{"formula": "AlO₄W", "sg": "C2/m, No. 12", "case": "+3% biaxial strain in the (100) plane, other dimensions held", "xc": "PET-MAD-S 1.6+D3(BJ) (machine-learned potential)", "E_strain [meV atom⁻¹]": 32.88, "mean in-plane stress σ∥ (positive = tensile) [GPa]": 16.60}
{"formula": "CdCu₃MgSn", "sg": "P6₃mc, No. 186", "xc": "PET-OMAD-S (machine-learned potential)", "arithmetic mean of the Voigt and Reuss shear moduli [GPa]": 30.24, "VRH Young's modulus [GPa]": 81.96, "single-crystal elastic constant C11 [GPa]": 139.3, "single-crystal elastic constant C12 [GPa]": 66.85, "single-crystal elastic constant C13 [GPa]": 69.49, "single-crystal elastic constant C33 [GPa]": 160.4}
{"formula": "isoferroplatinum (FePt₃)", "case": "at 5 GPa", "experimental value": "Fe0.25Pt0.75 (alloy, Fm-3m) at ambient pressure: saturation moment per atom = 0.94 μB (4.2 K, magnetization)", "xc": "DFT-PBEsol", "remark": "not the ground state", "magnetic moment [Bohr magnetons per atom]": 1.07}
{"formula": "Na₂O₄ScTi", "sg": "P2/m, No. 10", "case": "+2.4% biaxial strain in the (001) plane", "xc": "DFT-r2SCAN", "magnetic moment [Bohr magnetons per atom]": 0.12}
{"formula": "Ca₂Fe₃O₈Sc", "sg": "Cm, No. 8", "case": "on the lattice of Ca2ScIn3O8", "xc": "DFT-PBEsol", "magnetic moment [Bohr magnetons per atom]": 0.95}
{"formula": "CaIn2Bi", "sg": "P4/mmm", "xc": "DFT-r2SCAN", "DOS within ~0.2 eV of EF [states/eV per atom]": 0.412}
{"formula": "Ag₂SSe₂Zr", "sg": "Cmc2₁, No. 36", "xc": "PET-OMAD-S (machine-learned potential)", "K0 [GPa]": 36}
{"formula": "AsB₅P₂Sb₂", "sg": "R3m, No. 160", "xc": "HLE17", "calculated bandgap [eV]": 1.04}
{"formula": "Cl₄H₂Si₂", "sg": "P2₁/c, No. 14", "case": "+1.5% uniaxial strain along [001]", "xc": "DFT-HSE06", "remark": "doubtful", "electron effective mass m* [m_e]": 1.69}
{"formula": "AlGaTe2", "sg": "Cm", "case": "+3% biaxial strain in the (001) plane", "xc": "r2SCAN+D3(BJ)", "volume per atom [Å3/atom]": 32.2}
{"formula": "ferberite (FeWO4)", "sg": "P2/c", "case": "+0.75% biaxial strain in the (001) plane", "xc": "DFT-PBEsol", "magnetic moment [Bohr magnetons per atom]": 0.67}
{"formula": "Ni₂RuSi₅Ti₂", "sg": "I4mm, No. 107", "case": "I4mm order with 69% unlike pairs", "xc": "v2-sregTM", "DOS within ~0.4 eV of EF [states/eV per atom]": 0.477}
{"formula": "CaO₃Pt", "sg": "Cmcm, No. 63", "case": "+2.25% shear strain between [100] and [010]", "xc": "DFT-HSE06", "calculated minimum vertical band gap [eV]": 3.152}
{"formula": "Pd₃V", "sg": "P6₃/mmc, No. 194", "case": "+1.5% biaxial strain in the (0001) plane", "xc": "DFT-r2SCAN", "DOS within ~0.2 eV of EF [states/eV per atom]": 0.779, "spin polarisation near the Fermi level [%]": 61.54, "max. atomic spin moment ms [μ_B]": 1.695}
{"formula": "Bi₂P₂Ti₃Zr", "sg": "P3m1, No. 156", "case": "on the lattice of Hf3ZrBi2P2", "xc": "DFT-PBEsol", "DOS within ~0.2 eV of EF [states/eV per atom]": 0.459, "arithmetic mean of the Voigt and Reuss shear moduli [GPa]": 49.36, "VRH Young's modulus [GPa]": 120.5, "single-crystal elastic constant C11 [GPa]": 125.8, "single-crystal elastic constant C12 [GPa]": 45.61, "single-crystal elastic constant C13 [GPa]": 46.07}
{"formula": "C4H2N10O7", "sg": "Pc", "experimental value": "volume = 10.80 Å³/atom (173 K, diffraction)", "xc": "rVV10", "volume per atom [Å3/atom]": 10.8}
{"formula": "spinel CoFe₂O₄", "case": "at 6 GPa", "experimental value": "CoFe2O4 (spinel, Fd-3m) at ambient pressure: saturation moment per atom = 0.529 μB (0 K)", "xc": "DFT-r2SCAN", "remark": "doubtful: two programs disagree under PBEsol", "magnetic moment [Bohr magnetons per atom]": 1.86}
{"formula": "Cd₄S₅Zn", "sg": "I4̄m2, No. 119", "case": "-2.4% biaxial strain in the (001) plane", "xc": "DFT-PBEsol", "median photon energy hν for optical transitions [eV]": 5.667, "E_strain [meV atom⁻¹]": 5.289, "mean in-plane stress σ∥ (positive = tensile) [GPa]": -1.407}
{"formula": "ClRb", "sg": "Fm3̄m, No. 225", "case": "on the lattice of KCl", "experimental value": "unstrained ClRb (Fm-3m): Poisson's ratio = 0.297 (isotropic average of measured elastic constants)", "xc": "DFT-PBEsol", "ν_VRH": 0.361}
{"formula": "AlCuNb", "sg": "Imma, No. 74", "xc": "DFT-PBEsol", "E_f [eV per atom]": -0.32}
{"formula": "LiFeHfSnO6", "sg": "R3", "case": "on the lattice of LiFeHfTiO6", "xc": "TASK", "max. atomic spin moment ms [μ_B]": 4.261}
{"formula": "MgPb₄Se₄Te", "sg": "R3m, No. 160", "xc": "DFT-PBEsol", "remark": "doubtful: the gap is so narrow that the bands may be inverted", "harmonic mean of the directional hole effective masses [m_e]": 0.107}
{"formula": "Cl₄Cs₂O₂U", "sg": "C2/m, No. 12", "case": "+1.5% biaxial strain in the (010) plane", "xc": "M05", "calculated bandgap [eV]": 5.02}
{"formula": "CdHg₄Se₂Te₄Zn", "sg": "C2, No. 5", "xc": "MACE-MPA-0+D3(BJ) (machine-learned potential)", "remark": "doubtful: it relaxed to a cell whose proportions differ from the given one's by over 8%", "volume per atom [Å3/atom]": 28.7}